When Cd3S2Se (P3m1) is calculated with GLLB-SC, the calculated minimum direct energy gap is 1.623 eV.
When the (010) surface of WNbO4 (Cmmm) (10.6 Å film) is calculated with optB88-vdW (remark: doubtful: it includes the strain energy of another functional's geometry), the surface energy is 1.58 J/m².
We ran DFT-r2SCAN on Br on the Se site (Br_Se) (site 1 of 3) in Mg6S2Se3Te (P3m1) (sublattice concentration 1/12) and found that its substitution energy is 1.91 eV.
We ran MACE-MPA-0 (machine-learned potential) on a neutral As vacancy (V_As) in GaBAsSb (R3m) (28-atom host supercell, chemical potentials taken from the elemental phases) and found that its formation enthalpy is 1.66 eV.
We ran HSE06@PBE on a GaAl2P3(010) slab (Imm2) (17.4 Å slab) and found that its EA is 4.17 eV.
We ran PET-OMAD-S (machine-learned potential) on a PbSnS2(010) slab (Amm2) (6.1 Å slab) and found that its surface energy is 0.56 J/m².
We ran DFT (LDA) on a (010) slab of indium(I) iodide (InI) (Cmcm) (6.2 Å slab) and found that its ionization energy is 4.90 eV.
We ran DFT-PBE on a neutral B vacancy (V_B) (site 2 of 3) in LaB12Pb (P4/mmm) (28-atom host supercell) and found that its density of states N(E) averaged over approximately E_F ± 0.4 eV is 0.144 states/eV per atom.
When a neutral Cd vacancy (V_Cd) in PbCdSe2 (R-3m) (28-atom host supercell) is calculated with DFT-PBEsol, the average nearest-neighbor outward relaxation at the defect site is 0.126 Å and the max. displacement of host atoms is 0.138 Å.
When Sn on the Al site (Sn_Al) in B20 PtAl (sublattice concentration 1/16) is calculated with DFT-r2SCAN, the density of states N(E) averaged over approximately E_F ± 0.4 eV is 0.113 states/eV per atom.
We ran DFT-PBE on Y3BiO4S2 (Amm2) (remark: doubtful) and found that its hole eff. mass (directional harmonic avg.) is 0.951 m₀.
We ran DFT-PBE on C on the N site (C_N) in germanium(IV) nitride (Ge3N4) (I-43d) (sublattice concentration 1/16) and found that its total spin magnetic moment of the cell is 1 μB and its maximum local spin moment is 0.425 μB.
We ran non-SCC DFTB (tight binding) on low cristobalite (silicon dioxide) and found that its atomic volume is 13.5 Å³ per atom. When it is measured, the volume is 14.36 Å³/atom (301 K, diffraction).
We ran DFT-PBEsol on PtCu2 (P2_1/m) and found that its ΔE_f is -0.11 eV per atom.
We ran HSE06@PBE on a (010) slab of lithium zinc germanate (Li2ZnGeO4) (C2/m) (7.3 Å slab) and found that its ionization energy is 7.22 eV.
We ran DFT-r2SCAN on a Th2Al(101) slab (I4/mcm) (6.7 Å slab) and found that its density of states N(E) averaged over approximately E_F ± 0.2 eV is 1.308 states/eV per atom.
When the (010) surface of MnP-type PdSi (Pnma) (3.4 Å film) is calculated with DFT-r2SCAN, the work function Φ is 4.61 eV.
We ran HSEsol on Si2Sb3AsO14 (P3) and found that its calculated electronic band gap is 3.68 eV.
We ran DFT-PBEsol on an In4AlP3Sb2(010) slab (Cm) (4.3 Å slab) and found that its surface energy is 0.48 J/m².
We ran AM05 on a neutral Al vacancy (V_Al) (next to 2 Ni, 2 Rh and 4 Ru) in Ru3Rh2NiAl6 (C2/m) (24-atom host supercell, chemical potentials taken from the elemental phases) (remark: doubtful: it includes the strain energy of another functional's geometry) and found that its formation enthalpy is 4.42 eV.
When W on the Mo site (W_Mo) (site 2 of 2) in TiMo2RuN2 (Imm2) (25% W doping) is calculated with DFT-PBE, the density of states N(E) averaged over approximately E_F ± 0.4 eV is 0.546 states/eV per atom.
We ran EAM (force field) on a Ta2WMo2(010) slab (Fmmm) (6.8 Å slab) and found that its surface energy is 2.19 J/m².
We ran HSE06@PBE on a Cs2PtC2(11-20) slab (P-3m1) (11.2 Å slab) and found that its ionization energy is 2.66 eV.
We ran MACE-MPA-0+D3(BJ) (machine-learned potential) on HfZr2TiO8 (C222) and found that its atomic volume is 13.8 Å³ per atom.
We ran HSE06@PBE on an InAlSb2(11-20) slab (R3m) (9.1 Å slab) and found that its calculated electronic band gap is 1.35 eV.
We ran PET-OMat-S (machine-learned potential) on IrCuAl2 (P6_3mc) (remark: without LO-TO splitting) and found that its highest-frequency Γ mode without LO–TO splitting is 380 cm⁻¹.
We ran PBE+D3(BJ) on a sheet of CdI2-type magnesium iodide (1L) and found that its ionization energy is 6.35 eV.
When a Ga3Ge2(10-11) slab (R-3m) (7.9 Å slab) is calculated with DFT-r2SCAN, the density of states N(E) averaged over approximately E_F ± 0.2 eV is 0.383 states/eV per atom.
When a SrMg2N2(11-20) slab (P-3m1) (7.3 Å slab) is calculated with rSCAN, the calculated minimum direct energy gap is 0.964 eV.
When Ag substituting for Cu in TiCuAl3 (P3m1) (1 in 6) is calculated with DFT-PBEsol, the density of states N(E) averaged over approximately E_F ± 0.4 eV is 0.574 states/eV per atom.
We ran DFT-PBE on Ta3Nb2C5 (Immm) and found that its density of states N(E) averaged over approximately E_F ± 0.2 eV is 0.330 states/eV per atom.
We ran DFT-PBE on a neutral Si-on-Ge antisite in GeSi7 (R3) (32-atom cell) and found that its average nearest-neighbor outward relaxation at the defect site is -0.053 Å and its max. displacement of host atoms is 0.060 Å.